Simulation summary

Ir4ScSr (space group No. 216), biaxial ε∥ = +3%, (001) plane by DFT (PBEsol) → volume per atom 17.8 Å³/atom
Ti4Mo2CN (space group P-3m1) by r2SCAN meta-GGA → electronic DOS in a window of about ±0.2 eV centered on the Fermi energy 0.828 states/eV per atom
NiPt3Si2Ti2 (space group No. 6) by SevenNet-l3i5 (machine-learned potential) → frequency of the lowest Γ-point optical mode (negative values denote imaginary frequencies) 51.24 cm-1
monoclinic BaBiO3 (space group C2/m), +1% uniaxial strain along [010] by r2SCAN meta-GGA → cell parameter a 10.62 angstrom, b lattice parameter 6.212 angstrom, c 6.184 angstrom, crystal density 7.866 g/cc, mean nearest-neighbor separation 2.259 angstrom, minimum first-shell distance around Bi 2.126 angstrom; vs expt.: BaBiO3 (monoclinic distorted perovskite, C2/m): a = 6.182, b = 6.136, c = 8.663 Å (ceramic, 300 K, X-ray powder diffraction, on the paper's own axes); unstrained BaBiO3 (orthorhombic): density 7.88 g/cm³
ordered Ge0.75Sn0.25 (space group No. 186) by MS2 (remark: doubtful: it includes the strain energy of another functional's geometry) → formation enthalpy 0.06 eV per atom
CoGa8Zr2 (space group No. 123) by DFT (PBE) → formation enthalpy -0.44 eV per atom
β-N4Si3 (space group No. 176), biaxial ε∥ = +2%, (0001) plane by DFT (PBE) → εzz (z normal to the (0001) plane) -0.708 %
ordered ZnSe0.2Te0.8 (space group No. 160) by MACE-MPA-0 (machine-learned potential) → bulk modulus K 47 GPa
BiO4Sb (space group No. 65), uniaxial [001] strain of +0.8% by PBE+D3 → volume per atom 14.9 Å³/atom; vs expt.: unstrained BiO4Sb (C2/c): volume 12.86 Å³/atom (293 K, diffraction)
CuIr2 (space group No. 139), in the unit cell of Co2Cu by DFT (PBEsol) → calculated bandgap energy 0.00 eV
Li3N (space group P6/mmm) by DFT-LDA → orientationally averaged effective hole mass (harmonic average) 1.335 m_0
ScInN2 (space group R-3m) by r2SCAN meta-GGA → orientationally averaged effective hole mass (harmonic average) 0.425 m_0